{"formula": "ZnP2", "sg": "R3m, No. 160", "case": "+0.5% biaxial strain parallel to (11-20)", "measured": "unstrained ZnP2 (P43212): volume = 19.82 Å³/atom (diffraction)", "xc": "PET-OMAD-S (machine-learned potential)", "volume [Å³ per atom]": 15.7}
{"formula": "M'-LuTaO4", "sg": "P2/c", "case": "+1.5% biaxial strain in the (010) plane", "measured": "unstrained LuTaO4 (P2/c): volume = 11.92 Å³/atom (diffraction)", "xc": "PBEsol", "volume [Å³ per atom]": 12.0}
{"formula": "AlSr2NbO6", "sg": "P4/mmm, No. 123", "case": "P4/mmm ordering, 33% unlike pairs", "xc": "SevenNet-l3i5 (machine-learned potential)", "volume [Å³ per atom]": 12.5}
{"formula": "Ca2Ru2O7", "sg": "Fd-3m", "xc": "r2SCAN", "volume [Å³ per atom]": 12.0}
{"formula": "ScMn2B6", "sg": "Immm, No. 71", "case": "in the ferromagnetic phase", "xc": "PBEsol", "volume [Å³ per atom]": 8.4}
{"formula": "Sn3P4", "sg": "P-43m", "case": "-0.8% biaxial strain in the (111) plane", "xc": "PBEsol", "volume [Å³ per atom]": 23.8}
{"formula": "Zn2SnSiO6", "sg": "R3, No. 146", "xc": "rigid-ion Morse (force field)", "volume [Å³ per atom]": 9.9}
{"formula": "SrYMg4Pt2", "sg": "Amm2", "xc": "PBEsol", "volume [Å³ per atom]": 22.5}
{"formula": "HgZn4SeTe4", "sg": "Cm", "xc": "PBEsol", "volume [Å³ per atom]": 27.9}
{"formula": "Nb2C", "sg": "P-3m1, No. 164", "case": "+2% biaxial strain parallel to (11-20)", "xc": "HSEsol", "volume [Å³ per atom]": 14.1}
{"formula": "YPt2Si", "sg": "P63/mmc, No. 194", "xc": "PBEsol", "volume [Å³ per atom]": 17.7}
{"formula": "AgBiTe2", "sg": "R-3m, No. 166", "case": "initial space group P-3m1", "measured": "AgBiTe2 (P-3m1): volume = 29.89 Å³/atom (diffraction)", "xc": "PBE0", "volume [Å³ per atom]": 29.4}
{"formula": "NaTaO3", "sg": "Fd-3m, No. 227", "measured": "NaTaO3 (Pnma): volume = 12.54 Å³/atom (diffraction)", "xc": "MACE-MPA-0 (machine-learned potential)", "volume [Å³ per atom]": 14.5}
{"formula": "HfZr4Hg", "sg": "P4/mmm, No. 123", "xc": "r2SCAN", "volume [Å³ per atom]": 22.5}
{"formula": "AgCd2AlSe4", "sg": "Cm, No. 8", "xc": "r2SCAN", "volume [Å³ per atom]": 26.8}
{"formula": "Zr4RuAu", "sg": "P4/mmm, No. 123", "xc": "r2SCAN", "volume [Å³ per atom]": 20.1}
{"formula": "BaNdPt4", "sg": "F-43m, No. 216", "xc": "PBEsol", "volume [Å³ per atom]": 19.6}
{"formula": "FeCoNi4", "sg": "Pmmm, No. 47", "xc": "PBEsol", "volume [Å³ per atom]": 10.5}
{"formula": "Sb2Ga2S5Se", "sg": "C2, No. 5", "xc": "SCAN", "volume [Å³ per atom]": 25.5}
{"formula": "Zr3TiSe8", "sg": "Cmmm, No. 65", "xc": "HSE06", "volume [Å³ per atom]": 25.5}
{"formula": "C6H4S4", "sg": "P21/c, No. 14", "case": "P = 6 GPa", "measured": "C6H4S4 (P21/c) at ambient pressure: volume = 13.96 Å³/atom (150 K, diffraction)", "xc": "HSE06+D3(BJ)", "volume [Å³ per atom]": 10.7}
{"formula": "B2 AgSc", "sg": "Pm-3m, No. 221", "case": "+0.5% biaxial strain parallel to (001)", "measured": "unstrained AgSc (Pm-3m): volume = 19.86 Å³/atom (diffraction)", "xc": "PBEsol", "volume [Å³ per atom]": 19.4}
{"formula": "Pb4MnSe2Te3", "sg": "I4mm, No. 107", "xc": "PBEsol", "remark": "not the ground state", "volume [Å³ per atom]": 29.6}
{"formula": "L12 ErPt3", "measured": "volume = 16.63 Å³/atom (diffraction)", "xc": "PBEsol", "volume [Å³ per atom]": 16.6}
{"formula": "NbSnPtSe6", "sg": "R3, No. 146", "case": "P = 1 GPa", "xc": "rev-vdW-DF2", "volume [Å³ per atom]": 23.2}
{"formula": "La8Pd2Ag", "sg": "C2/m, No. 12", "xc": "r2SCAN", "volume [Å³ per atom]": 31.1}
{"formula": "WAs2", "sg": "C2/m, No. 12", "case": "+1.2% biaxial strain parallel to (100)", "xc": "PBEsol", "volume [Å³ per atom]": 17.0}
{"formula": "ScAgO2", "sg": "P63/mmc, No. 194", "xc": "r2SCAN-L", "volume [Å³ per atom]": 13.9}
{"formula": "Hf3Ga2", "sg": "P4/mbm, No. 127", "xc": "HSE06", "volume [Å³ per atom]": 19.4}
{"formula": "Co3Al2", "sg": "P4/mmm", "case": "+1.5% biaxial strain in the (001) plane", "xc": "PBEsol", "volume [Å³ per atom]": 11.2}
{"formula": "TaNbW2Co8", "sg": "P3m1, No. 156", "case": "[1-100] axis strained uniaxially by -3%", "xc": "PET-OMat-S (machine-learned potential)", "volume [Å³ per atom]": 12.2}
{"formula": "ZrSeS", "sg": "P-4m2", "case": "+0.5% uniaxial strain along [100]", "xc": "GFN1-xTB (tight binding)", "volume [Å³ per atom]": 25.5}